Simulation summary

With r²SCAN, we obtain for As₄In₂MgSn (space group I4̄2m) (at p = 1 GPa) a volume of 27.6 Å³/atom.
With r2SCAN+D3(BJ), we obtain for Te₂Zr (space group R3̄m) (+1% (0001) biaxial strain) (remark: without LO-TO splitting) a top optical phonon of 211 cm-1.
With r2SCAN+D3(BJ), we obtain for MoN (space group P63/mmc) (+1% uniaxial strain along [0001]) a density of states within about 0.2 eV of the Fermi level of 0.348 states/eV per atom, an energy relative to the unstrained cell of 2.014 meV/atom and a uniaxial stress, positive in tension of 6.610 GPa.
With r²SCAN, we obtain for S₃SbSc (space group R3c) an energy of formation of -1.22 eV/atom.
With DFT-LDA, we obtain for TaRuCoZn (space group F-43m) a lowest optical phonon at the zone centre (negative if imaginary) of 177.7 cm⁻¹.
Calculations on Ga2Te5 (space group I4/m) (+1.5% uniaxial strain along [100]) with GGA-PBEsol yield a calculated band gap of 0.76 eV. Measurements on Ga2Te5 (I4/m) find a smallest direct gap of 1.36 eV (film, optical absorption corrected for scattering).
Calculations on C₃Cd₂N₆Zn (space group C2/m) with GGA-PBEsol yield a volume of 12.1 Å³/atom.
Calculations on Cu₂Ni₃ (space group R3̄m) (at p = 8 GPa) with EAM (force field) (remark: without LO-TO splitting) yield a top optical phonon of 322 cm-1.
Calculations on Cl₂Sr (space group P3̄m1) with DD-RSH-CAM yield a calculated band gap of 8.44 eV. Experimentally, Cl2Sr (Fm-3m) has a band gap of 7.5 eV (Cl K and L2).
With HSE, we obtain for GeSi₅ (space group I4̄m2) (uniaxially strained by -0.8% along [001]) a calculated band gap of 1.02 eV.
With HSE, we obtain for C₄NbTa₂Ti (space group P4/mmm) (remark: doubtful) a density of states within about 0.2 eV of the Fermi level of 0.271 states/eV per atom.
Calculations on K₄P₂PdS₈ (space group P1̄) with B3LYP yield a volume of 29.2 Å³/atom.
Calculations on LiBaBi (space group P-6m2) with rev-vdW-DF2 (remark: without LO-TO splitting) yield a top optical phonon of 327 cm-1.
With GGA-PBEsol, we obtain for ordered In₀.₂₅Al₀.₇₅N (space group Amm2) (-2.4% strain along [100], no Poisson relaxation) an energy relative to the unstrained cell of 7.424 meV/atom and a uniaxial stress, positive in tension of -8.557 GPa.
With SCAN+rVV10, we obtain for CsAt (space group Pm-3m) a volume of 50.3 Å³/atom.
Calculations on beta-Mo₂O₈Zr (uniaxially strained by -1.5% along [001]) with r2SCAN+rVV10 yield an energy relative to the unstrained cell of 1.467 meV/atom and a uniaxial stress, positive in tension of -2.446 GPa.